Computed values

AlNbAs2Br2, two-dimensional structure, under an in-plane biaxial strain of -1.6% / MACE-MPA-0+D3(BJ) (machine-learned potential) / E_strained − E_unstrained: 1.844 meV/atom / mean in-plane 2D stress (positive = tensile): -0.508 N/m
CsCl-type MgPd (space group Pm-3m) / SCAN / enthalpy of formation: -0.79 eV/atom
HgCd3S2Te2 (space group P3m1), cell parameters taken from HgZn3S2Te2 / GGA-PBEsol / mean nearest-neighbor separation: 2.474 Å / mean bond length between the Cd site and its 4 nearest neighbours: 2.524 Å
rock-salt NbC (space group Fm-3m), +2.4% biaxial strain in the (001) plane / MEAM (force field) / lowest optical phonon frequency at Γ (imaginary shown as negative): 496.1 cm-1
Mg2AgCd (space group Fm-3m) / GGA-PBEsol / lowest optical phonon frequency at Γ (imaginary shown as negative): 79.48 cm-1
niobium phosphide (NbP) (space group P-6m2), cell parameters taken from MoP / GGA-PBEsol / lowest optical phonon frequency at Γ (imaginary shown as negative): 426.0 cm-1
Hf3SnS8 (space group P-4m2) / GGA-PBE / enthalpy of formation: -1.01 eV/atom
Bi2TeSe (space group P3m1) / PET-OMat-S+D3(BJ) (machine-learned potential) (remark: without LO-TO splitting) / highest-frequency Γ mode without LO–TO splitting: 159 cm-1
LiHTa2O6 (space group R3) / GGA-PBE (remark: without LO-TO splitting) / highest-frequency Γ mode without LO–TO splitting: 1233 cm-1
TaSiCSn (space group P3m1) / WC (remark: doubtful: it includes the strain energy of another functional's geometry) / enthalpy of formation: 0.61 eV/atom
aluminium fluoride (AlF3) (space group R-3c), cell parameters taken from CrF3 / WC / electron effective mass: 0.54 mₑ
Y6InBN8 (space group C2/m) / LDA / mean bond length between the B site and its 6 nearest neighbours: 2.590 Å
Ni7Sn4 (space group P-6m2) / GGA-PBE / enthalpy of formation: -0.17 eV/atom
delafossite silver aluminum oxide (space group R-3m) / SevenNet-0 (machine-learned potential) / enthalpy of formation: -1.98 eV/atom
Co3Pt2Si10 (space group I4/mmm), cell parameters taken from Co3Ni2Si10 / r²SCAN / mean nearest-neighbor separation: 2.265 Å / mean bond length between the Pt site and its 8 nearest neighbours: 2.398 Å
Sr2HfTiO6 (space group Amm2), (001) in-plane biaxial strain of -2% / GGA-PBEsol / E_strained − E_unstrained: 11.34 meV/atom / half-trace of the in-plane stress tensor (compression negative): -6.939 GPa
CaAl2Si2 (space group P-3m1), +1% biaxial strain in the (0001) plane / GGA-PBEsol / electronic density of states near the Fermi level (within about 0.2 eV): 0.156 states/eV per atom / E_strained − E_unstrained: 2.084 meV/atom / half-trace of the in-plane stress tensor (compression negative): 1.606 GPa
BaSrRu2O6 (space group Amm2), +1% biaxial strain in (010), no Poisson relaxation / rSCAN / electronic density of states near the Fermi level (within about 0.2 eV): 0.562 states/eV per atom
Cd5Hg3Te8 (space group Pm), Pm-ordered, unlike-pair fraction 46% / vdW-DF-cx (remark: doubtful: it includes the strain energy of another functional's geometry) / enthalpy of formation: -0.23 eV/atom
InAlP2 (space group P3m1) / GGA-PBE / lowest optical phonon frequency at Γ (imaginary shown as negative): 75.79 cm-1 / mean electronic dielectric constant ε_∞: 9.240
TaPBr (space group P-6m2) / PBE+D3(BJ) / enthalpy of formation: -0.33 eV/atom
In3Ga2AlP6 (space group P3m1) / PET-OMat-S+D3(BJ) (machine-learned potential) / bulk modulus B_0: 72 GPa
Pb4TiRuTa2O12 (space group I4/mmm) / r²SCAN / enthalpy of formation: -2.17 eV/atom
tetragonal lanthanum oxychloride (space group P4/nmm), (001) in-plane biaxial strain of -1.5% / CHGNet 0.3.0+D3(BJ) (machine-learned potential) / atomic volume: 18.9 Å3/atom [expt.: unstrained LaOCl (P4/nmm): volume = 19.46 Å³/atom (diffraction)]